Computed values

compound & space group & method & result & expt. \\
\hline
triclinic Ba$_{2}$CaB$_{2}$Se$_{4}$S$_{2}$ & P$\bar{1}$ & GGA-PBEsol & ΔE$_{f}$ -1.24 eV/atom & - \\
AlAs & P42/mnm & sX-LDA & cell volume per atom 22.9 A^3/atom & AlAs (F-43m): volume = 22.67 Å³/atom (diffraction) \\